{"compound": "Nb2Co2GaSb", "space_group": "I-42d", "method": "PET-OMat-S (machine-learned potential)", "cell volume per atom [Å³ per atom]": 16.7}
{"compound": "MgYSn2", "space_group": "I4/mmm", "method": "r2SCAN", "in-plane ρλ product [10⁻¹⁶ Ω m²]": 13.51, "out-of-plane (c-axis) ρλ product [10⁻¹⁶ Ω m²]": 13.08}
{"compound": "δ-Pd2Al3", "space_group": "P-3m1", "system": "at 1.5 gigapascals", "method": "HSE06", "theoretical energy band gap [eV]": 0.00}
{"compound": "Ga6P3SbAs2", "space_group": "Cm", "method": "HSEsol", "theoretical energy band gap [eV]": 0.94}
{"compound": "V6Mo3MnCr2", "space_group": "Cmmm", "system": "under uniaxial strain of +1.2% in the [010] direction", "method": "PET-OMat-S (machine-learned potential)", "cell volume per atom [Å³ per atom]": 13.4}
{"compound": "SrSiAsP", "space_group": "I2_12_12_1", "method": "PET-OMat-S (machine-learned potential)", "cell volume per atom [Å³ per atom]": 24.6}
{"compound": "Ga3B2NSb4", "space_group": "R3m", "method": "r2SCAN", "remark": "doubtful: the result may have an error that comes from the set-up or the analysis", "d_avg (Sb site to first-shell neighbours) [Å]": 2.361}
{"compound": "TiPt2S2Se4", "space_group": "P3m1", "system": "at 4 GPa", "method": "BEEF-vdW", "DOS within ~0.2 eV of E_F [states/eV per atom]": 0.270}
{"compound": "Li4CuNBr2", "space_group": "Immm", "method": "PBEsol", "cell volume per atom [Å³ per atom]": 16.9}
{"compound": "LaRh2Si2N", "space_group": "I4/mmm", "method": "PBEsol", "single-crystal elastic constant C33 [GPa]": 348.8, "single-crystal elastic constant C44 [GPa]": 69.94, "polycrystalline Poisson's ratio ν (Hill average)": 0.308, "v_L (polycrystal) [km s⁻¹]": 6.219, "transverse sound velocity v_t of the polycrystalline aggregate [km s⁻¹]": 3.273, "θ_D^el [K]": 436.0}
{"compound": "Cs3RbNi2O4", "space_group": "Amm2", "method": "r²SCAN50", "total magnetic moment per atom [μB/atom]": 0.40}
{"compound": "TaIr2Au", "space_group": "Immm", "method": "GAM", "cell volume per atom [Å³ per atom]": 15.9}
{"compound": "RuPdAl2", "space_group": "P4/mmm", "method": "PET-OMAD-S (machine-learned potential)", "bulk modulus B_0 [GPa]": 183}
{"compound": "CsPbO6I", "space_group": "P312", "system": "at 20 GPa", "method": "revPBE0", "theoretical energy band gap [eV]": 3.35}
{"compound": "LaPt2Cu2", "space_group": "P4/mmm", "method": "HSE06", "DOS within ~0.2 eV of E_F [states/eV per atom]": 0.297}
{"compound": "MgHgF4", "space_group": "P4/mmm", "method": "LDA", "CBM effective mass [m₀]": 0.40}
{"compound": "ScInZnSe3", "space_group": "Cmcm", "system": "(010)-plane biaxial strain: +2%", "method": "r2SCAN", "cell volume per atom [Å³ per atom]": 25.4}
{"compound": "indium monosulfide", "space_group": "R-3m", "method": "r²SCANh", "theoretical minimum direct energy gap [eV]": 1.820, "measured": "InS (Pnnm): smallest direct gap = 2.45 eV (single crystal, 290 K, electroreflectance)"}
{"compound": "KRbMgZn2Se4", "space_group": "Cm", "method": "r²SCAN-L", "ΔH_f [eV atom⁻¹]": -1.13}
{"compound": "Zn2HgSeTe2", "space_group": "Cm", "method": "AM05", "remark": "doubtful: it includes the strain energy of another functional's geometry", "ΔH_f [eV atom⁻¹]": -0.38}
{"compound": "NaCu3S2", "space_group": "P-3m1", "method": "HSE06", "theoretical minimum direct energy gap [eV]": 2.252}
{"compound": "MgZr2Ti", "space_group": "P4/mmm", "method": "PBEsol", "bulk modulus B_0 [GPa]": 78}
{"compound": "Mg2In2O5", "space_group": "R3m", "system": "+3% uniaxial strain along [0001], other dimensions held", "method": "PBEsol", "min. optical phonon freq. at Γ (imag. as negative) [1/cm]": 61.91, "mean clamped-ion dielectric constant": 4.146, "mean long-wavelength refractive index": 2.036, "birefringence Δn (n_e − n_o)": -0.050}
{"compound": "Ca2CN2I2", "space_group": "C2/m", "method": "r2SCAN", "min. optical phonon freq. at Γ (imag. as negative) [1/cm]": 51.04, "average κ_L at room temperature [W/m·K]": 3.075, "κ_l,avg (300 K, no isotope scattering) [W/m·K]": 3.080}
{"compound": "normal spinel magnesium indium oxide", "method": "LDA", "theoretical energy band gap [eV]": 1.83}
{"compound": "AgInSn2", "space_group": "P4/mmm", "system": "sheared by +4.5% between the [100] and [001] axes", "method": "r2SCAN", "remark": "doubtful", "elastic strain energy [meV atom⁻¹]": 0.474}
{"compound": "CrGa2S4", "space_group": "P-3m1", "system": "-1.5% biaxial strain in the (0001) plane", "method": "r2SCAN", "total magnetic moment per atom [μB/atom]": 0.56}
{"compound": "InAl2BAs4", "space_group": "R3m", "method": "GFN1-xTB (tight binding)", "cell volume per atom [Å³ per atom]": 20.6}
{"compound": "Cs3KAuCl3", "space_group": "P4/mmm", "method": "PBEsol", "mean clamped-ion dielectric constant": 2.860, "mean long-wavelength refractive index": 1.691}
{"compound": "Li3NbO4", "space_group": "I4/mmm", "system": "-1.5% biaxial strain in the (110) plane", "method": "TM", "theoretical energy band gap [eV]": 1.16}
{"compound": "CoAs2O6", "space_group": "P-31m", "method": "HSE06", "remark": "not the ground state", "cell volume per atom [Å³ per atom]": 9.9}
{"compound": "MgHgZn2S4", "space_group": "P3m1", "method": "LDA", "cell volume per atom [Å³ per atom]": 21.0}